Computed values

crystal	symmetry	system	expt.	theory	remark	result
triclinic ordered In₀.₇₅Ga₀.₂₅P	P1	neutral vacancy on the In sublattice (site 2 of 3), 32-atom cell	-	r2SCAN+D4	doubtful: the moment doesn't fit the electron count, so bands are partly filled on this k-mesh	total magnetic moment per cell 1.318 Bohr magnetons; largest atomic spin magnetic moment 0.227 Bohr magnetons
rhombohedral Pt₃Se₄S₂	R3	neutral vacancy on the S sublattice (site 2 of 2), 36-atom cell, from the pure elements	-	PBE+D3(BJ)	-	formation energy 1.88 eV
orthorhombic ordered Zr₀.₅Ti₀.₅Si (100) surface	Pmn2₁	9.3 Å film	-	RPBE	-	N(E) within ~0.2 eV of EF 0.496 states/eV per atom
Sn2GeSiO8	P2/m	-	-	BLYP	-	hole effective mass (harmonic mean over directions) 1.438 m_e
monoclinic B₂AsN	Cm	-	-	r2SCAN	-	highest phonon frequency at q = 0 for the cell used in the calculation 1023 cm-1; energy relative to the composition-weighted average of BAs and BN in their P63mc forms 548.0 meV atom⁻¹
orthorhombic ordered W₀.₅Mo₀.₅N	Pmm2	-	-	PET-OMat-S (machine-learned potential)	-	E_f -0.31 eV/atom
orthorhombic HgZnSTe	Pmm2	Sb at the Te position, 1 in 8	-	r2SCAN	-	substitutional energy 1.17 eV
tetragonal Sn₅Li₂	P4/mbm	-	-	RPBE+D3	-	N(E) within ~0.4 eV of EF 0.331 states/eV per atom
trigonal Ag₃Mg₂Li	P-3m1	-	-	MACE-MPA-0 (machine-learned potential)	-	V/N 17.9 A^3/atom
Ti3Co2PtGeSi2	Amm2	-	-	PBEsol	-	average distance from Pt to its 12 nearest neighbors 2.717 Å
orthorhombic ordered Ta₀.₅Nb₀.₅P	Pmm2	W at the Ta position, 1 in 8	-	PBEsol	-	N(E) within ~0.4 eV of EF 0.207 states/eV per atom
orthorhombic InBr	Cmcm	-	volume 32.67 Å³/atom (diffraction)	r2SCAN	-	V/N 32.5 A^3/atom
rock-salt ZnO	Fm-3m	-	ZnO (zincite, P63mc): formation enthalpy -348.28 kJ/mol (298 K)	PBE	-	E_f -1.29 eV/atom
GeTe	Cm	neutral Te vacancy, under -1.6% of biaxial strain in the (10-10) plane, 32-atom cell	-	PBEsol	-	average nearest-neighbor outward relaxation at the defect site -0.142 Å; largest atomic shift in the host crystal 0.630 Å
rhombohedral AlYO₃ (11-20) surface	R-3c	5.3 Å film	-	HSE06@PBE	-	valence band maximum below the vacuum level 7.53 eV
Ta	Im-3m	(110) surface, 9.3 Å film	Ta (bcc, Im-3m): mean surface energy 2.8 J/m²	LDA (VWN)	doubtful: it includes the strain energy of another functional's geometry	surface energy per unit area 2.64 J m-2
tetragonal ZrSiS	P4/nmm	Hf at the Zr position, under -2.4% of biaxial strain in the (001) plane, 1 in 8	-	PBEsol	-	substitutional energy 0.20 eV
ScInSb2Te6	-	neutral In-on-Sb antisite (site 1 of 2) in a sheet, 20-atom cell	-	PBEsol	doubtful	valence band maximum below the vacuum level 5.04 eV
SiSn	P3m1	neutral Sn interstitial, 36-atom cell, Si-rich	-	MACE-MPA-0 (machine-learned potential)	-	formation energy 1.67 eV
In2Te5	-	sheet	-	WC	-	CBM depth below vacuum 3.89 eV
orthorhombic Al₂In₂N₃P	Pmm2	-	-	PBEsol	-	N(E) within ~0.4 eV of EF 0.076 states/eV per atom
orthorhombic CdNa (010) surface	Pmmn	5.2 Å film	-	LDA	-	vacuum work function 2.78 eV
W3MoSe6Te2	P-6m2	neutral W interstitial, 36-atom cell	-	LDA	doubtful: the cells may differ in a second way, such as a distortion that only some of them made, so their differences needn't come from the stated change	computed ε(lowest unoccupied) − ε(highest occupied) 0.000 eV
Ba2LaTaO6	C2/m	(010) surface, 12.1 Å film	-	RPBE	-	computed band gap Eg 2.32 eV
CoFe	Pm-3m	(110) surface, 3.9 Å film	-	LDA	-	surface energy per unit area 2.75 J m-2
monoclinic Mo₅W₂	C2/m	-	-	PET-OMAD-S (machine-learned potential)	-	E_f 0.00 eV/atom
fcc Ni (001) surface	-	8.8 Å film	-	PBE	-	N(E) within ~0.2 eV of EF 1.734 states/eV per atom; spin polarization P close to the Fermi level -80.59 %; largest atomic spin magnetic moment 0.735 Bohr magnetons
cubic PbTe (110) surface	Fm-3m	18.1 Å film	-	LDA	-	surface energy per unit area 0.44 J m-2
orthorhombic NiPdGe₂ (100) surface	Pmn2₁	7.0 Å film	-	LDA	-	vacuum work function 4.82 eV
BaSr2Hf3O9	P4/mmm	-	-	PBEsol	-	unit cell dimension a 4.115 Å; c lattice constant 12.35 Å
4H-SnSe2	P63mc	neutral H interstitial, under -3% of biaxial strain in the (0001) plane, 24-atom cell, Se-rich	-	SCAN	doubtful: it includes the strain energy of another functional's geometry	formation energy 0.87 eV
tetragonal CuLaOS	P4/nmm	Cl at the S position, 1 in 8	-	PBEsol	-	unit cell dimension a 3.988 Å; c lattice constant 8.487 Å; average distance from the impurity site to the 4 nearest atoms 3.184 Å; ΔV/V (per-atom volumes) 3.960 %